DFT results

| formula | symmetry | case | method | remark | calculated band gap [eV] | measured |
|---|---|---|---|---|---|---|
| InTlSc2Se4 | P2/m, monoclinic | - | evGW@r²SCAN | - | 0.84 | - |
| GaS | Cm, monoclinic | - | HSE06+D3(BJ) | - | 2.17 | GaS (beta polytype, hexagonal, P63/mmc): band gap = 2.59 eV (77 K) |
| YTlSSe | P63mc | (11-20) surface, 4.0 Å film | r2SCAN | - | 2.94 | - |
| AlSc6N7 | C2/m, monoclinic | (100) slab, film 9.8 angstroms in thickness | HSEsol | - | 1.70 | - |
| Al2Cu2Ca | I4/mmm, tetragonal | (100) slab, film 6.2 angstroms in thickness | HISS | - | 0.00 | - |
| ReTl2Cl2Br4 | C2/m, monoclinic | (001) slab, film 17.7 angstroms in thickness | HSE06 | not the ground state | 2.42 | - |
| Zn2AuPd6 | - | (010) surface slab, t_film ≈ 11 Å, surface ∥ parent {001}_tet | r2SCAN | - | 0.00 | - |
| Ga2Ni5Si | I4/mmm, tetragonal | (100) slab, film 9.1 angstroms in thickness | r²SCAN+rVV10 | - | 0.00 | - |
| TiRu6Si5 | Cmmm | - | PBEsol | - | 0.00 | - |
| YZrAs | I4/mmm | (100) surface, 8.1 Å film | r2SCAN | - | 0.00 | - |
| CaZn | R-3m | - | HSEsol | - | 0.00 | - |
| AuIrCa | Imma, orthorhombic | - | HSE06 | - | 0.00 | - |
| GaAgTe2 | R3m, rhombohedral | (11-20) slab, film 6.7 angstroms in thickness | HSE06 | - | 1.08 | bulk GaAgTe2 (I-42d): band gap = 1.15 eV |
| BiBa3AsS8 | P3m1, trigonal | - | sX-LDA | - | 1.03 | - |
| U2SbAsSe2 | P21/m, monoclinic | - | MS-B86bl | - | 0.00 | - |
| Ge2ZrF8 | C2/m, monoclinic | two-dimensional crystal, 2L | HISS | - | 6.54 | - |